rVV10 gives substitutional Se on the S site (site 2 of 8) in ZrTi2SnS8 in P3m1 (1 in 24) a computed widest gap near the Fermi level of 0.373 eV and a computed gap between filled and empty levels of 0.373 eV.
r2SCAN+rVV10 gives a neutral Al vacancy in LiAlSi in F-43m (48-atom cell) a computed widest gap near the Fermi level of 0.234 eV and a computed gap between filled and empty levels of 0.000 eV.
r2SCAN gives substitutional Se on the Te site (4-fold site) in CsLaCdTe3 in Cmcm (1 in 18) a computed widest gap near the Fermi level of 2.119 eV and a computed gap between filled and empty levels of 2.119 eV.
HSE06 gives substitutional Ru on the Zn site in zinc telluride (1 in 16) a computed widest gap near the Fermi level of 1.389 eV, a computed gap between filled and empty levels of 0.000 eV, a net spin moment of the cell of 2 μB and a largest spin moment on one atom of 1.681 μB. In experiments on undoped ZnTe (cubic, F-43m), the band gap is 2.25 eV (300 K).
B1WC gives a neutral O vacancy (site 4 of 4) in YLuNb2O8 in P2 (24-atom cell) a computed widest gap near the Fermi level of 3.033 eV and a computed gap between filled and empty levels of 1.666 eV.
LDA gives a neutral vacant Sb site (site 5 of 6) in a sheet of Sb6S4Te5 (30-atom cell) a computed widest gap near the Fermi level of 0.521 eV and a computed gap between filled and empty levels of 0.000 eV.
r2SCAN gives Ag2InBSe4 in I-4 a computed widest gap near the Fermi level of 0.939 eV and a computed gap between filled and empty levels of 0.939 eV.
r2SCAN predicts that O substituting for F (site 2 of 4) in BaFe2F8 in C2 (1 in 24) has a computed widest gap near the Fermi level of 2.191 eV and a computed gap between filled and empty levels of 2.191 eV.
HSE06 gives substitutional S on the As site (site 3 of 3) in ordered GaP0.625As0.375 in P1 (1 in 6) a computed widest gap near the Fermi level of 1.881 eV and a computed gap between filled and empty levels of 0.000 eV.
HSE03 gives substitutional Ge on the Si site in copper zinc silicon sulfide in Pmn21 (1 in 4) a computed widest gap near the Fermi level of 2.131 eV and a computed gap between filled and empty levels of 2.131 eV. Experiment gives undoped Cu2ZnSiS4 (orthorhombic, wurtzite-derived, Pmn21) a band gap of 3.04 eV.
LDA gives Ga7AlP8 in R3m a computed widest gap near the Fermi level of 1.461 eV and a computed gap between filled and empty levels of 1.461 eV.
ωB97X predicts that RuAl2 in Fddd has a computed widest gap near the Fermi level of 4.676 eV and a computed gap between filled and empty levels of 4.676 eV. Experiment gives RuAl2 (Fddd) a band gap of 0.3 eV (polycrystal, 95% dense, Arrhenius fit of resistivity above 500 K).
DD-r2SCANH gives GaAl5N4P2 in Cm a computed widest gap near the Fermi level of 1.564 eV and a computed gap between filled and empty levels of 1.564 eV.
HSE06 predicts that Pd substituting for Rh in Sr3ScRhO6 in R-3c (1 in 4) (remark: doubtful) has a computed widest gap near the Fermi level of 1.530 eV.
HSE06 predicts that substitutional Ga on the Si site (site 2 of 2) in ScSi2NbO8 in I-4 (1 in 4) has a computed widest gap near the Fermi level of 3.717 eV, a computed gap between filled and empty levels of 0.303 eV, a net spin moment of the cell of 1 μB and a largest spin moment on one atom of 0.253 μB.
HSE06 predicts that substitutional S on the O site (site 4 of 4) in La3InO6 in Cmc21 (1 in 24) has a computed widest gap near the Fermi level of 3.928 eV and a computed gap between filled and empty levels of 3.928 eV.
HSE06 predicts that a neutral Zn vacancy (site 2 of 3) in Cd5Zn3Se8 in Cm (32-atom cell) has a computed widest gap near the Fermi level of 1.645 eV and a computed gap between filled and empty levels of 0.000 eV.
HSE06 gives Sc2S3 in Fddd a computed widest gap near the Fermi level of 2.001 eV and a computed gap between filled and empty levels of 2.001 eV. As measured, it has a band gap of 2.8 eV.
PBEsol predicts that Na substituting for Ag in AgAlTe2 in I-42d (1 in 8) has a computed widest gap near the Fermi level of 1.178 eV and a computed gap between filled and empty levels of 1.178 eV. Measurements on undoped AgAlTe2 (chalcopyrite, I-42d) find a band gap of 2.2 eV.
DD-PBE0 gives nickel sulfate in Cmcm (remark: not the ground state) a computed widest gap near the Fermi level of 5.259 eV, a computed gap between filled and empty levels of 5.259 eV and a largest spin moment on one atom of 1.772 μB. In the lab, NiSO4 (Cmcm) shows an ordered moment of 2.1 μB (CrVO4 type, for Ni, neutron diffraction).
B1WC predicts that AsTe2 in P21 (remark: doubtful) has a computed widest gap near the Fermi level of 0.522 eV and a computed gap between filled and empty levels of 0.522 eV.
r2SCAN+rVV10 gives substitutional Si on the Al site in aluminum telluride in I41md (1 in 12) (remark: doubtful: the run may have ended in a false, metastable or unconverged electronic or spin state) a computed widest gap near the Fermi level of 0.919 eV. In experiments on undoped Al2Te3 (phase not stated), the band gap is 2.4 eV.
HSE06+D3(BJ) predicts that substitutional Zn on the Sb site in stibioclaudetite (SbAsO3) in P21/c (1 in 8) has a computed widest gap near the Fermi level of 3.108 eV, a computed gap between filled and empty levels of 1.317 eV, a net spin moment of the cell of 1 μB and a largest spin moment on one atom of 0.147 μB.
r2SCAN predicts that a neutral S vacancy (site 1 of 2) in Ge3SSeTe in P1 (36-atom cell) has a computed widest gap near the Fermi level of 0.213 eV and a computed gap between filled and empty levels of 0.213 eV.
HSE06 gives substitutional Hf on the Bi site (site 2 of 2) in triclinic bismuth tantalate (1 in 4) a computed widest gap near the Fermi level of 3.821 eV, a computed gap between filled and empty levels of 0.000 eV, a net spin moment of the cell of 1 μB and a largest spin moment on one atom of 0.300 μB. Measurements on undoped BiTaO4 (P-1) find a band gap of 3.06 eV (powder, UV-vis diffuse reflectance).
HSE06 gives a neutral vacant Cs site in CsNa2H3 in Immm (30-atom cell) (remark: doubtful: the run may have ended in a false, metastable or unconverged electronic or spin state) a computed widest gap near the Fermi level of 4.109 eV and a computed gap between filled and empty levels of 0.000 eV.
HSE06 predicts that substitutional Be on the Cd site in cadmoselite (cadmium selenide) (12.5% Be) has a computed widest gap near the Fermi level of 1.775 eV and a computed gap between filled and empty levels of 1.775 eV. In the lab, undoped CdSe (P63mc) shows a band gap of 1.7 eV (bulk).
DD-RSH-CAM gives substitutional Sn on the P site in In2Al2PAs3 in P-4m2 (1 in 4) (remark: doubtful: the k-mesh, or the interpolation on it, may be too coarse) a computed widest gap near the Fermi level of 0.528 eV, a net spin moment of the cell of 1 μB and a largest spin moment on one atom of 0.213 μB.
HSE06 gives substitutional Zn on the Cd site in CdHg2Te3 in Cc (1 in 6) a computed widest gap near the Fermi level of 0.441 eV and a computed gap between filled and empty levels of 0.441 eV.
r2SCAN predicts that In2Al5P4Sb3 in Cm has a computed widest gap near the Fermi level of 0.793 eV and a computed gap between filled and empty levels of 0.793 eV.
HSE06 predicts that BaCa2P2 in P-3m1 has a computed widest gap near the Fermi level of 2.227 eV and a computed gap between filled and empty levels of 2.227 eV.
r2SCAN gives substitutional Sb on the Sn site in tin disulfide in I-42d (1 in 10) a computed widest gap near the Fermi level of 1.191 eV and a computed gap between filled and empty levels of 0.512 eV. In experiments on undoped SnS2 (2H, P-3m1), the band gap is 2.2 eV (indirect).